DFT results

HSE gives CuCsO (Cmcm) a calculated bandgap of 2.38 eV.
r²SCAN predicts that Na$_2$S$_3$O$_{10}$ (C2) has a calculated bandgap of 5.98 eV.
HSE predicts that ScCuSrTe$_3$ (Cmcm) has a calculated bandgap of 0.96 eV.
HSE gives TlAuTe2 (P4/mbm) a calculated bandgap of 0.00 eV.
r²SCAN gives La2MnGe4 (Amm2) a calculated bandgap of 0.00 eV.
r²SCAN predicts that Ir$_5$Co$_2$Fe (I4/mmm) has a calculated bandgap of 0.00 eV.
r2SCAN+U predicts that NiNaF$_4$ (I4/mcm) has a calculated bandgap of 2.16 eV.
r²SCAN gives KNaC2 (Pnma) a calculated bandgap of 4.45 eV.
HSE gives Pb$_4$AuCs$_3$ (Pmmn) a calculated bandgap of 0.87 eV.
HSE predicts that NiCuTe$_2$O$_8$ (P2$_1$/c) has a calculated bandgap of 2.42 eV.
HSE gives Tl4Nb4O13 (R3m) a calculated bandgap of 0.00 eV.
r2SCAN+U predicts that FeCoLaSrO$_6$ (R$\bar{3}$) has a calculated bandgap of 0.19 eV.
HSE gives B$_2$O$_3$ (Ccc2) a calculated bandgap of 7.49 eV. As measured, B2O3 (α, hexagonal, P3121) has a band gap of 9.0 eV.
r²SCAN gives B$_2$C$_2$N (I4$_1$/amd) a calculated bandgap of 0.00 eV.
r²SCAN gives Nd2PdGe6 (#38) (remark: 4f levels left out) a calculated bandgap of 0.00 eV.
r2SCAN+U gives Mn$_2$BaO$_3$ (Immm) a calculated bandgap of 1.87 eV.
HSE gives SrS·2H$_2$O (P4mm) a calculated bandgap of 4.96 eV.
r2SCAN+D4 gives NbSeBr (R3m) a calculated bandgap of 0.51 eV.
HSE gives AgNaBr$_3$ (P2$_1$/c) a calculated bandgap of 0.00 eV.
r²SCAN predicts that Bi$_2$Pb$_3$Si$_3$O$_{12}$ (P6$_3$/m) has a calculated bandgap of 3.56 eV.
DD-r2SCANH with spin-orbit coupling gives AcF3 (P63/mmc) a calculated bandgap of 11.53 eV.
HSE gives AlKO$_2$ (Pna2$_1$) a calculated bandgap of 5.67 eV.
DD-r2SCANH with spin-orbit coupling gives Li2MgSiSe4 (I-4) a calculated bandgap of 4.62 eV.
HSE predicts that orthorhombic perovskite ZrBaS$_3$ has a calculated bandgap of 1.80 eV. Measurements on it find a band gap of 1.88 eV (powder, diffuse reflectance).
r2SCANh gives Co2Al3V5O20 (Cmcm) a calculated bandgap of 3.41 eV.
HSE gives CaLiI$_3$ (R3c) a calculated bandgap of 5.02 eV.
r²SCAN predicts that RbNa2ScF6 (R3c) has a calculated bandgap of 7.57 eV.
HSE gives DyCsS$_2$ (P6$_3$/mmc) (remark: 4f levels left out) a calculated bandgap of 2.98 eV.
r²SCAN gives AlCo$_2$B (Fm$\bar{3}$m) a calculated bandgap of 0.00 eV.
HSE predicts that RbGeBr$_3$ (R3m) has a calculated bandgap of 1.27 eV. As measured, RbGeBr3 (perovskite) has a band gap of 2.74 eV.
HSEsol predicts that Lu$_2$O$_2$IBr (Pmma) has a calculated bandgap of 5.03 eV.
DD-RSH-CAM with spin-orbit coupling predicts that AlCd$_2$LiS$_4$ (I$\bar{4}$2m) has a calculated bandgap of 4.26 eV.